Computed values

[r²SCANh] ordered AgGa0.875Al0.125SeS (space group P1): volume per atom = 23.0 Å^3/atom
[r²SCAN+rVV10] nickel bismuth sulfide Ni2BiS (space group Fmm2): volume per atom = 17.2 Å^3/atom
[r²SCAN+rVV10] ordered Hf0.5Ti0.5O2 (space group P2/c): volume per atom = 10.4 Å^3/atom
[r²SCAN+rVV10] calcium zirconium nitride CaZrN2 (space group R-3m): volume per atom = 13.2 Å^3/atom
[r²SCAN] Pa-Al compound PaAl3 (space group P63/mmc): volume per atom = 19.4 Å^3/atom
[r²SCAN] scandium hafnium nitride Sc5HfN5 (space group Cm): volume per atom = 12.6 Å^3/atom
[r²SCAN+rVV10] RbCdGeAs2 (space group P-1): volume per atom = 27.3 Å^3/atom [observed: volume = 27.30 Å³/atom (173 K, diffraction)]
[r²SCAN] calcium mercury hafnium oxide Ca7HgHf12O32 (space group Cm): volume per atom = 14.1 Å^3/atom
[r²SCAN] CaY2Ge4O12 (space group Cmme): volume per atom = 13.4 Å^3/atom
[r²SCAN] Ba7B4S13 (space group C2/c): volume per atom = 26.2 Å^3/atom [observed: volume = 25.84 Å³/atom (diffraction)]
[r²SCAN] zinc cobalt oxide ZnCo2O4 (space group Fd-3m): volume per atom = 9.3 Å^3/atom
[r²SCAN+U] NiAsO3 (space group P-31m): volume per atom = 12.6 Å^3/atom
[r²SCAN+rVV10] monazite-type LaAsO4 (space group P21/c): volume per atom = 13.7 Å^3/atom
[r²SCAN] zirconium aluminum germanide Zr2AlGe (space group P21/m): volume per atom = 19.2 Å^3/atom
[HSE06] 15R-ZnS: volume per atom = 20.0 Å^3/atom [observed: volume = 19.85 Å³/atom (15-layer polytype, diffraction)]
[HSE06] MnW7(P2O7)8 (space group P-1): volume per atom = 13.4 Å^3/atom